Simulation summary

In the lab, Pt3Lu (Pm-3m) shows a volume of 16.33 Å³/atom (diffraction). DFT (PBE) predicts that AuCu3-type Pt3Lu has a volume of 17.0 Å³/atom.